MgAs2I8 (space group No. 2); r2SCAN+rVV10; minimum arsenic–iodine bond distance d_min: 2.58 Å; minimum magnesium–iodine bond distance d_min: 2.86 Å
FeNi3P2 (space group No. 72); r²SCAN; C44: 44.2 GPa; C55: 66.6 GPa; C66: 58.1 GPa
KYF4 (space group No. 144); r²SCAN; C11: 95.4 GPa; C12: 36.3 GPa; C13: 34.3 GPa; C33: 94.0 GPa; C44: 22.4 GPa; C14: 4.1 GPa
LaIrPtGa2 (space group No. 129); r²SCAN; lanthanum 5d occupation number per atom: 2.0; normalized first moment of the occupied La 5d projected density of states about EF: -2.95 eV; lanthanum 4f occupation number per atom: 0.2; normalized first moment of the occupied La 4f projected density of states about EF: -2.07 eV; iridium 5d occupation number per atom: 8.0; normalized first moment of the occupied Ir 5d projected density of states about EF: -2.75 eV
ZnTa2O6 (space group No. 12); r²SCAN; elastic shear modulus: 51.6 GPa; E: 137 GPa; Poisson's ratio σ: 0.32; D_calc: 7.90 g/cm3; inverse volume compressibility: 128 GPa; universal anisotropy: 1.2
Fe3Al (space group I4/mmm); r²SCAN; elastic shear modulus: 57.6 GPa; E: 153 GPa; Poisson's ratio σ: 0.33; D_calc: 6.64 g/cm3; inverse volume compressibility: 153 GPa; universal anisotropy: 5.7; vs expt.: Fe3Al (D03, Fm-3m): Young's modulus = 141 GPa (298 K); Fe3Al (Fm-3m): density = 6.7 g/cm³, bulk modulus = 144 GPa (single crystal, single-crystal elastic constants)
CsK2TaPo4 (space group No. 121); r2SCAN shifted to the HSE06 gap + SOC; calculated E_onset − Eg: 0.05 eV; direct absorption onset at α = 10 μm⁻¹: 1.96 eV; direct absorption coefficient at 589 nm: 14 per μm; ideal solar conversion efficiency of a 0.5 micron thick PV cell without phonon-assisted absorption: 31.5 %
CaLa4Si3O13 (space group P63); HSE06; calculated band-gap energy: 6.49 eV
Y3Ru2Rh (space group Cmmm); r²SCAN; mean Bader basin volume V_Bader of Y: 14.4 Å^3; mean Bader basin volume V_Bader of Ru: 24.9 Å^3; mean Bader basin volume V_Bader of Rh: 24.8 Å^3
LiCa2C3H (space group No. 127); r²SCAN; electron density-of-states effective mass: 2.1 m0; NC (300 K): 7.7e+19 per cm³; energy difference between the first and second conduction bands: 0.00 eV; effective hole mass: 0.38 m0; DOS effective mass m*_DOS (holes): 0.47 m0; VB effective density of states at room temperature: 8e+18 per cm³
BaPd2Sn2 (space group No. 12); r²SCAN; barium 5p occupation number per atom: 6.0; normalized first moment of the occupied Ba 5p projected density of states about EF: -13.69 eV; palladium 4d occupation number per atom: 9.4; normalized first moment of the occupied Pd 4d projected density of states about EF: -3.12 eV; tin 5s occupation number per atom: 1.6; normalized first moment of the occupied Sn 5s projected density of states about EF: -7.35 eV
K2Mn3Br8 (space group No. 12); r2SCAN+U+rVV10 shifted to the HSE06 gap; n(589 nm) nearly ⊥ bc: 1.81; refractive index n for 589 nm light polarised at 4° to the c axis: 1.83; real part of the refractive index for E ∥ b at 589 nm: 1.83
LiTlPtO4 (space group No. 74); r2SCAN + SOC; r2SCAN+SOC band gap: 1.59 eV
Sc4CuZnAl2 (space group No. 166); r²SCAN; scandium 3d density of states at the Fermi energy per eV per scandium atom: 1.03; copper 3d density of states at the Fermi energy per eV per copper atom: 0.23; zinc 3d density of states at the Fermi energy per eV per zinc atom: 0.013; aluminum 3p density of states at the Fermi energy per eV per aluminum atom: 0.13
Na2AgCdCl5 (space group No. 36); r2SCAN+rVV10; minimum silver–chlorine bond distance d_min: 2.49 Å; minimum cadmium–chlorine bond distance d_min: 2.51 Å; minimum sodium–chlorine bond distance d_min: 2.74 Å
Ti3RhN (space group Pm-3m); r²SCAN; volume-specific absorption cross-section σ_abs/V of a small sphere in H₂O (400–700 nm): 12 μm²/μm³; volume-specific absorption cross-section σ_abs/V of a small sphere in H₂O (700–1350 nm): 5.6 μm²/μm³
HgCoNpO6 (space group No. 15); r2SCAN+U; formation energy per atom: -1.59 eV per atom
CsCl-type CsBr (space group Pm-3m); r2SCAN + SOC; valence-band split-off energy: 0.55 eV; valence-band spin splitting Δv: 0.00 meV; coefficient α of the SOC-induced valence-band spin splitting: 0.00 eV Å; spin-orbit-induced spin splitting in the conduction band: 0.00 meV; k-linear conduction-band spin-splitting coefficient: 0.00 eV Å
ordered Rb1.5K0.5OsO4 (space group No. 164); r²SCAN; convex hull distance ΔE_hull: 60 meV per atom; crystal binding energy relative to isolated atoms: 4.51 eV per atom; D_calc: 4.83 g/cm3; formation energy per atom including spin-orbit coupling: -1.506 eV per atom
Pd5Zn2P (space group No. 55); r²SCAN; D(EF): 0.32 per eV per atom
Na3Pa2NpSe6 (space group No. 12); r2SCAN+rVV10; calculated E_gap with SO coupling: 0.00 eV
Cs2In6Ge3Te14 (space group P-3m1); r2SCAN + SOC; valence-band spin splitting Δv: 0.00 meV; coefficient α of the SOC-induced valence-band spin splitting: 0.00 eV Å; spin-orbit-induced spin splitting in the conduction band: 0.00 meV; k-linear conduction-band spin-splitting coefficient: 0.00 eV Å
ZnSeO4·H2O (space group No. 15); r²SCAN; volume per atom: 10.7 Å³/atom
TiNb2O7 (space group No. 1); r²SCAN; formation energy per atom: -3.02 eV per atom